When W24N47F in C2 is calculated with r²SCANh, the average volume per atom is 20.2 Å3/atom.
When tetragonal Li-Sc-Mg-Zn compound LiScMg7Zn in P4/nmm is calculated with r2SCAN, the average volume per atom is 21.1 Å3/atom.
When tetragonal Na2LiBa4AgTe4F4 in P-4m2 is calculated with r²SCAN+rVV10, the average volume per atom is 24.8 Å3/atom.
We ran r2SCAN on trigonal Ba-Rh-Pd compound Ba4RhPd3 in P-3m1 and found that its average volume per atom is 30.5 Å3/atom.
When cubic rubidium lithium iron fluoride Rb2LiFeF6 in Fm-3m is calculated with r²SCAN+U, the average volume per atom is 13.8 Å3/atom. Experimentally, Rb2LiFeF6 (R-3m) has a volume of 14.37 Å³/atom (diffraction).
When orthorhombic zirconium nickel silicide ZrNiSi in Pnma is calculated with r2SCAN, the average volume per atom is 14.8 Å3/atom.
We ran r2SCAN on MgNbO3 in P-3c1 and found that its average volume per atom is 10.8 Å3/atom.
When rhombohedral BeIn15As15Se in R3m is calculated with HSEsol, the average volume per atom is 26.9 Å3/atom.
When trigonal scandium thallium lead boride Sc4TlPbB6 in P3m1 is calculated with r2SCAN, the average volume per atom is 13.7 Å3/atom.
When ScTi5C4N2 in P-3m1 is calculated with r2SCAN, the average volume per atom is 10.2 Å3/atom.
We ran r²SCAN+rVV10 on tetragonal Cs4Na3CaSbTe3 in P4/nmm and found that its average volume per atom is 40.4 Å3/atom.
We ran r²SCAN+rVV10 on orthorhombic cesium copper bromide Cs3Cu2Br5 in Pnma and found that its average volume per atom is 34.6 Å3/atom. Experimentally, it has a volume of 35.68 Å³/atom (diffraction).